DFT results

HfNb₂MoC₄ (C2/m), +1.5% uniaxial strain along [001], other dimensions held by PBEsol -> N(E) within ~0.2 eV of E_F 0.419 states/eV per atom, strain energy 3.858 meV atom⁻¹, σ_uniaxial (tensile > 0) 7.448 GPa
HfTa₂S₂Se₄ (P3m1), +4.5% biaxial strain in the (0001) plane, other dimensions held by TASK -> calculated band-gap energy 0.00 eV
MnCoAl (I4mm) by PET-OMat-S (machine-learned potential) (remark: doubtful: it relaxed to a cell whose proportions differ from the given one's by over 8%) -> formation energy -0.29 eV per atom
KAgZn₂F₆ (P4/mmm) by rSCAN (remark: doubtful: it includes the strain energy of another functional's geometry) -> formation energy -2.40 eV per atom
carbon tetrafluoride phase II, at 0.5 GPa by LDA -> calculated band-gap energy 10.89 eV
Mn4Si7 (P-4c2), -0.8% uniaxial strain along [001] by HSE06 (remark: doubtful) -> harmonic mean of the directional hole effective masses 1.829 mₑ
Mn2Co3Al (Cmmm), -1% uniaxial strain along [001] by PBEsol -> maximum distance from Al to its first-shell neighbors 2.813 angstrom, average strain perpendicular to the loading direction 0.365 %
Ba₂CaSe₂F₂ (P4̄m2) by MS0 -> electron band mass 0.88 mₑ
scheelite LuNbO4 (I41/a), +2.4% biaxial strain in the (001) plane, other dimensions held by PBEsol (remark: doubtful) -> harmonic mean of the directional hole effective masses 2.075 mₑ
AgTeS₂ (Pmn2₁) by LDA (remark: doubtful: the average over energy may be far from the value at the Fermi level itself, and can even change the other way) -> N(E) within ~0.2 eV of E_F 0.211 states/eV per atom
Nd₂FeRhO₆ (P4/mmm) by PBEsol -> average volume per atom 11.4 Å³/atom
In₂AlGa₅P₆Sb₂ (Pm) by PBEsol -> average volume per atom 23.5 Å³/atom
Sb₂AsTe (R3̄m) by r2SCAN -> average volume per atom 27.7 Å³/atom
Sr₂TeCl₂ (R3̄m) by DD-PBE0 -> calculated band-gap energy 4.43 eV
PtRh₄ (I4/m) by optB88-vdW -> N(E) within ~0.2 eV of E_F 1.465 states/eV per atom
C₁₈H₁₄O₂Se₂ (P1̄), +3% biaxial strain in the (001) plane by r2SCAN+D3(BJ) (remark: doubtful) -> electron band mass 0.98 mₑ
A15 Nb₃Pt (Pm3̄n), -2% biaxial strain in the (110) plane by HSE12s -> calculated band-gap energy 0.00 eV; vs lab value: unstrained Nb3Pt (A15, Pm-3n): band gap = 0 eV (a metal, no gap)
UCoAl4 (P-62m) by LDA -> N(E) within ~0.4 eV of E_F 1.266 states/eV per atom, near-E_F spin polarization 35.71 %, largest on-site spin moment 1.206 Bohr magnetons
Sn₂ZrS₄Te₂ (P3̄m1), at 6 GPa by HSEsol -> calculated band-gap energy 0.00 eV
GeSi₁₀C₅ (P3m1), at 12 GPa by PBEsol -> average volume per atom 11.7 Å³/atom
PtPdSi₂ (R3m) by RPA@r2SCAN (remark: doubtful: it includes the strain energy of another functional's geometry) -> formation energy -0.23 eV per atom
PtNi₈ (I4/mmm), spins ferromagnetic by vdW-DF-C09 -> total magnetic moment per atom 0.60 μ_B/atom
WV₄ (I4/m), +2% biaxial strain in the (001) plane by r2SCAN -> N(E) within ~0.2 eV of E_F 1.391 states/eV per atom, strain energy 11.32 meV atom⁻¹, ⟨σ_∥⟩ (tension positive) 6.051 GPa
TiNi (nitinol) (R3̄m) by LDA (remark: doubtful: it relaxed to a cell whose proportions differ from the given one's by over 8%) -> average volume per atom 12.8 Å³/atom; vs lab value: TiNi (P21/m): volume = 13.73 Å³/atom (diffraction)
La₄AlSiNO₈ (P2₁/c) by MACE-MPA-0 (machine-learned potential) -> bulk modulus B_0 117 GPa
Hf2NbSe6 (C2/m) by rev-vdW-DF2 -> N(E) within ~0.2 eV of E_F 0.378 states/eV per atom
PbIn₂O₄ (Fd3̄m), on the lattice of CaIn2O4 by r2SCAN -> arithmetic mean of the Voigt and Reuss shear moduli 20.21 GPa, Young's modulus (Voigt–Reuss–Hill average) 58.35 GPa, C11 196.2 GPa, C12 161.8 GPa, C44 22.50 GPa
Rb₂MnH₄ (I4/mmm) by HSE06 (remark: not the ground state; doubtful) -> calculated band-gap energy 0.68 eV
InBr (indium(I) bromide) (Cmcm), -4.5% biaxial strain in the (010) plane by LDA -> average volume per atom 27.8 Å³/atom; vs lab value: unstrained InBr (Cmcm): volume = 32.67 Å³/atom (diffraction)
Si₃C₄ (C2/m), +4.5% shear strain between [100] and [010] by GFN1-xTB (tight binding) -> harmonic mean of the directional hole effective masses 0.579 mₑ, strain energy 10.68 meV atom⁻¹, shear stress τ 7.144 GPa
Mg₃RhO₆ (R3̄) by vdW-DF-cx (remark: doubtful: it includes the strain energy of another functional's geometry) -> formation energy -2.02 eV per atom
tetragonal silver gallium sulfide, +0.8% biaxial strain in the (100) plane by HSE06 -> lattice parameter c 10.53 angstrom, density 4.596 g/cc, average nearest-neighbor distance 2.362 angstrom, smallest first-neighbour distance of silver 2.570 angstrom, maximum distance from Ag to its first-shell neighbors 2.573 angstrom, lattice strain perpendicular to the (100) planes -0.984 %; vs lab value: unstrained AgGaS2 (I-42d): c = 10.28 Å, density = 4.702 g/cm³ (298 K)